Calculated properties

Zr5Ru3 (space group P4/mmm) by CHGNet 0.3.0 (machine-learned potential) → atomic volume 19 Å3/atom
K2YO6I (space group Fm-3m), (001) plane strained biaxially by +1% by r2SCAN meta-GGA → atomic volume 14 Å3/atom
Au2In2BiSb (space group P-4m2), (001) plane strained biaxially by +1% by r2SCAN+SOC → atomic volume 26 Å3/atom
ZnSnSb2 (space group I-42d) by HISS → atomic volume 31 Å3/atom
ordered Si0.25Ge0.75O2 (space group C2/m) by PET-OMat-S (machine-learned potential) → atomic volume 9 Å3/atom
Ca2NiPt3 (space group R-3m) by AM05 → atomic volume 17 Å3/atom
ordered W0.75Mo0.25 (space group Immm) by r2SCAN meta-GGA → atomic volume 16 Å3/atom
CO2 (space group C2) by optB88-vdW → atomic volume 9 Å3/atom [lab value: CO2 (Pa-3): volume = 14.82 Å³/atom (150 K, diffraction)]